First-principles data

Crystal, Space group, System, Theory, Result, expt.
hafnium titanium nitride HfTi2N, Cmmm, -, r2SCAN meta-GGA, length of lattice vector a 4.601 Å; unit-cell edge length b 8.459 Å; lattice constant c 3.047 Å; mass density 8.072 g/cm³; ⟨d_NN⟩ 2.110 Å, -
Li2SiS3, Cmc21, at 6 GPa, r2SCAN meta-GGA, length of lattice vector a 11.16 Å; lattice constant c 5.782 Å; mass density 2.196 g/cm³; ⟨d_NN⟩ 2.153 Å; smallest first-neighbour distance of lithium 2.303 Å; longest Li bond length in the first coordination shell 2.369 Å, "Li2SiS3 (Cmc21): a = 11.664, b = 6.735, c = 5.926 Å (300 K, powder X-ray diffraction, on the paper's own axes); Li2SiS3 (equilibrium orthorhombic, Cmc21) at ambient pressure: density = 1.97 g/cm³ (calculated from lattice parameters)"
lanthanum telluride LaTe2, C2/m, uniaxial strain ∥ [100]: -0.75%, r2SCAN meta-GGA, length of lattice vector a 9.079 Å; unit-cell edge length b 5.815 Å; lattice constant c 8.641 Å; mass density 5.834 g/cm³; ⟨d_NN⟩ 3.125 Å; smallest first-neighbour distance of tellurium 2.865 Å, "unstrained LaTe2 (Fe2As structure, P4/nmm): density = 6.82 g/cm³"
calcium vanadium oxide Ca2VO4, Fd-3m, -, r2SCAN meta-GGA, length of lattice vector a 9.037 Å; mass density 3.512 g/cm³; ⟨d_NN⟩ 1.971 Å; mean bond length at the Ca site for 6-fold coordination 2.338 Å, -
InGaAsSb, P3m1, under biaxial strain of +1.5% in the (11-20) plane, r2SCAN meta-GGA, length of lattice vector a 4.366 Å; lattice constant c 21.58 Å; mass density 5.396 g/cm³; ⟨d_NN⟩ 2.619 Å; smallest first-neighbour distance of arsenic 2.480 Å; longest As bond length in the first coordination shell 2.676 Å, -
In3GaP2Sb2, R3m, +3.6% biaxial strain in the (0001) plane, r2SCAN meta-GGA, length of lattice vector a 4.482 Å; lattice constant c 41.77 Å; mass density 4.933 g/cm³; ⟨d_NN⟩ 2.607 Å; smallest first-neighbour distance of indium 2.568 Å; longest In bond length in the first coordination shell 2.833 Å, -
C54-TiSi2, -, uniaxial strain ∥ [100]: -1.2%, r2SCAN meta-GGA, length of lattice vector a 4.719 Å; unit-cell edge length b 8.231 Å; lattice constant c 8.548 Å; mass density 4.163 g/cm³; ⟨d_NN⟩ 2.526 Å; smallest first-neighbour distance of silicon 2.516 Å, "TiSi2 (Fddd): a = 4.8, b = 8.27, c = 8.55 Å (quoted from Rosenkranz and Frommeyer, on the paper's own axes); unstrained TiSi2 (orthorhombic, Fddd): density = 3.9 g/cm³"
B20 NiSi, -, uniaxial strain ∥ [111]: -2.4%, r2SCAN meta-GGA, length of lattice vector a 4.455 Å; mass density 6.522 g/cm³; ⟨d_NN⟩ 2.331 Å; smallest first-neighbour distance of silicon 2.303 Å; longest Si bond length in the first coordination shell 2.424 Å; average strain perpendicular to the loading direction 0.864 %, "unstrained NiSi (B31 (MnP type), Pnma): density = 5.86 g/cm³"
Zn4HgSeTe4, Cm, -, HSE06 hybrid DFT, length of lattice vector a 22.58 Å; unit-cell edge length b 4.337 Å; lattice constant c 6.124 Å; mass density 6.045 g/cm³; ⟨d_NN⟩ 2.608 Å; lattice parameter β (conventional cell) 105.6 °, -
MnP-type WP, Pnma, under biaxial strain of +1% in the (010) plane, r2SCAN meta-GGA, length of lattice vector a 5.795 Å; unit-cell edge length b 3.241 Å; lattice constant c 6.269 Å; mass density 12.12 g/cm³; ⟨d_NN⟩ 2.473 Å; smallest first-neighbour distance of phosphorus 2.473 Å, "WP (Pnma): a = 5.717, b = 3.238, c = 6.219 Å (diffraction, on the paper's own axes); unstrained WP (Pnma): density = 12.4 g/cm³"
Al2B3N5, I-4m2, -, r2SCAN meta-GGA, length of lattice vector a 2.743 Å; lattice constant c 20.08 Å; mass density 3.439 g/cm³; ⟨d_NN⟩ 1.682 Å; smallest first-neighbour distance of nitrogen 1.623 Å; longest N bond length in the first coordination shell 1.818 Å, -
Ga3AlPSb3, Cm, -1% biaxial strain in the (010) plane, r2SCAN meta-GGA, length of lattice vector a 13.85 Å; unit-cell edge length b 4.251 Å; lattice constant c 7.241 Å; mass density 5.004 g/cm³; ⟨d_NN⟩ 2.498 Å; smallest first-neighbour distance of gallium 2.359 Å, -
ZnNa2SiS2Se2, Fmm2, -, r2SCAN meta-GGA, length of lattice vector a 7.539 Å; unit-cell edge length b 7.758 Å; lattice constant c 13.25 Å; mass density 3.099 g/cm³; ⟨d_NN⟩ 2.353 Å; smallest first-neighbour distance of silicon 2.147 Å, -
ordered Cd0.25Zn0.75Se, R3m, -, HSE06 hybrid DFT, length of lattice vector a 4.101 Å; lattice constant c 40.46 Å; mass density 5.280 g/cm³; ⟨d_NN⟩ 2.486 Å; smallest first-neighbour distance of cadmium 2.601 Å; longest Cd bond length in the first coordination shell 2.645 Å, -
barium manganese nickel arsenide BaMnNiAs2, F222, -, DFT (PBEsol), length of lattice vector a 5.625 Å; unit-cell edge length b 5.640 Å; lattice constant c 12.55 Å; mass density 6.686 g/cm³; ⟨d_NN⟩ 2.572 Å; mean bond length at the As site for 4-fold coordination 2.374 Å, -
L12 VNi3, Pm-3m, -, r2SCAN meta-GGA, length of lattice vector a 3.530 Å; mass density 8.570 g/cm³; ⟨d_NN⟩ 2.496 Å; mean bond length at the Ni site for 12-fold coordination 2.496 Å, -
CoCu2Ag2, P3m1, at 16 GPa, r2SCAN meta-GGA, length of lattice vector a 3.928 Å; lattice constant c 5.149 Å; mass density 9.696 g/cm³; ⟨d_NN⟩ 2.436 Å; mean Ag-site bond distance (CN = 11) 2.696 Å, -
Ta-Mn compound Ta4Mn, I4/m, -, r2SCAN meta-GGA, length of lattice vector a 7.274 Å; lattice constant c 3.130 Å; mass density 15.62 g/cm³; ⟨d_NN⟩ 2.681 Å, -
PdSe2, Pbca, +2% uniaxial strain along [100], DFT (PBEsol), length of lattice vector a 6.108 Å; unit-cell edge length b 6.272 Å; lattice constant c 6.095 Å; mass density 7.519 g/cm³; ⟨d_NN⟩ 2.484 Å; smallest first-neighbour distance of palladium 2.555 Å, "PdSe2 (Pbca): a = 5.741, b = 5.866, c = 7.691 Å (powder, on the paper's own axes); unstrained PdSe2 (distorted pyrite-type orthorhombic, Pbca): density = 6.77 g/cm³"
zirconium oxide Zr3O, R-3c, -, r2SCAN meta-GGA, length of lattice vector a 5.657 Å; lattice constant c 15.58 Å; mass density 6.684 g/cm³; ⟨d_NN⟩ 2.270 Å; mean bond length at the Zr site for 2-fold coordination 2.270 Å, "a = 5.63, c = 15.592 Å (diffraction)"
ferroelectric orthorhombic HfO2, -, under 10 GPa, r2SCAN meta-GGA, length of lattice vector a 5.158 Å; unit-cell edge length b 4.947 Å; lattice constant c 4.961 Å; mass density 11.04 g/cm³; ⟨d_NN⟩ 2.034 Å; smallest first-neighbour distance of hafnium 2.007 Å, HfO2 (phase not stated) at ambient pressure: density = 10.108 g/cm³ (X-ray diffraction)
zirconium sulfide ZrS2, P21/m, -, r2SCAN meta-GGA, length of lattice vector a 5.100 Å; unit-cell edge length b 3.848 Å; lattice constant c 6.595 Å; mass density 4.190 g/cm³; ⟨d_NN⟩ 2.573 Å; lattice parameter β (conventional cell) 108.0 °, "ZrS2 (C6 (CdI2 type), P-3m1): density = 3.87 g/cm³ (298 K)"
cesium rubidium potassium iodide CsRbK2I4, P2/m, under 4 GPa, r2SCAN meta-GGA, length of lattice vector a 8.306 Å; unit-cell edge length b 4.727 Å; lattice constant c 8.603 Å; mass density 4.162 g/cm³; ⟨d_NN⟩ 3.357 Å; smallest first-neighbour distance of cesium 3.561 Å, -
PrOF, P4/nmm, -, DFT (PBEsol), length of lattice vector a 3.507 Å; lattice constant c 6.261 Å; mass density 7.586 g/cm³; ⟨d_NN⟩ 2.335 Å, PrOF (phase not stated): density = 6.4 g/cm³
t-VLaO4, -, -, r2SCAN meta-GGA, length of lattice vector a 7.462 Å; lattice constant c 6.549 Å; mass density 4.623 g/cm³; ⟨d_NN⟩ 1.841 Å; shortest distance between vanadium and a neighbouring atom 1.716 Å, "a = 7.457, c = 6.548 Å (powder)"
calcium mercury iodide Ca2HgI4, R-3m, -, r2SCAN+rVV10, length of lattice vector a 4.436 Å; lattice constant c 49.74 Å; mass density 4.633 g/cm³; ⟨d_NN⟩ 3.240 Å, -
Sr4CaO5, I4/m, -, r2SCAN meta-GGA, length of lattice vector a 8.045 Å; lattice constant c 5.101 Å; mass density 4.734 g/cm³; ⟨d_NN⟩ 2.491 Å; mean bond length at the Sr site for 6-fold coordination 2.562 Å, -
NO2, P-1, under 8 GPa, HSE06+D3, length of lattice vector a 3.660 Å; unit-cell edge length b 3.615 Å; lattice constant c 4.725 Å; mass density 2.560 g/cm³; ⟨d_NN⟩ 1.185 Å; smallest first-neighbour distance of oxygen 1.184 Å, "NO2 (solid, Im-3) at ambient pressure: density = 1.979 g/cm³ (78 K)"
strontium gold indium germanide SrAuIn2Ge, I4mm, -, r2SCAN meta-GGA, length of lattice vector a 4.553 Å; lattice constant c 11.88 Å; mass density 7.916 g/cm³; ⟨d_NN⟩ 2.813 Å; smallest first-neighbour distance of gold 2.519 Å; longest Au bond length in the first coordination shell 2.799 Å, -
sodium lithium zirconium oxide Na2Li2ZrO4, C2/m, -, r2SCAN meta-GGA, length of lattice vector a 10.95 Å; unit-cell edge length b 3.224 Å; lattice constant c 7.769 Å; mass density 3.296 g/cm³; ⟨d_NN⟩ 2.046 Å; lattice parameter β (conventional cell) 127.8 °, -
osmium oxide Os2O5, C2/m, -, r2SCAN meta-GGA, length of lattice vector a 9.439 Å; unit-cell edge length b 3.882 Å; lattice constant c 6.088 Å; mass density 8.497 g/cm³; ⟨d_NN⟩ 1.893 Å; lattice parameter β (conventional cell) 126.2 °, -
scheelite-type BaWO4, I41/a, at 3 GPa, r2SCAN meta-GGA, length of lattice vector a 5.580 Å; lattice constant c 12.43 Å; mass density 6.612 g/cm³; ⟨d_NN⟩ 1.933 Å; smallest first-neighbour distance of tungsten 1.780 Å; longest W bond length in the first coordination shell 1.780 Å, "BaWO4 (tetragonal, I41/a) at ambient pressure: a = 5.614, c = 12.715 Å, density = 6.35 g/cm³"